Q: What does PBEsol give for ZrSiC2 in P3m1, #156 (P3m1 order with 25% unlike pairs)?
A: The computed Eg is 0.68 eV.

Task: estimate the r2SCAN+D3(BJ) result for H2SO3 in P1, #1 (on the lattice of H2SeO3).
Answer: average nearest-neighbour interatomic distance 1.157 Å and average nearest-neighbor distance at the 3-coordinate S site 1.560 Å

Task: estimate the SevenNet-l3i5 (machine-learned potential) result for AlFe2B2 MAB phase (-1% biaxial strain in the (100) plane).
Answer: cell volume per atom 9.2 Å³ per atom
Experiment gives unstrained AlFe2B2 (Cmmm) a volume of 9.28 Å³/atom (diffraction).

Task: estimate the MACE-MPA-0 (machine-learned potential) result for TiSnO3 in Pm-3m, #221 (on the lattice of SnZrO3).
Answer: vL (polycrystal) 5.290 km/s, transverse sound velocity vt of the polycrystalline aggregate 2.883 km/s and Debye temperature from elastic wave velocities 390.9 K

Q: What does r2SCAN give for W3Ti in Ama2, #40?
A: The computed Eg is 0.00 eV.

Task: estimate the WC result for 2H delafossite silver aluminum oxide (+3% biaxial strain in the (0001) plane).
Answer: cell volume per atom 11.7 Å³ per atom
As measured, unstrained AgAlO2 (P63/mmc) has a volume of 11.09 Å³/atom (diffraction).

Task: estimate the r2SCAN result for PbSi4C5 in R3m (-2.4% biaxial strain in the (0001) plane).
Answer: direction-averaged hole mass mh (harmonic mean) 0.580 m₀

Q: What does PBEsol give for alpha-lithium nitride (remark: doubtful)?
A: The total (electronic + ionic) dielectric constant is 11.0.
Measurements on it find a static permittivity of 10.5 (in the basal plane, infrared reflectivity).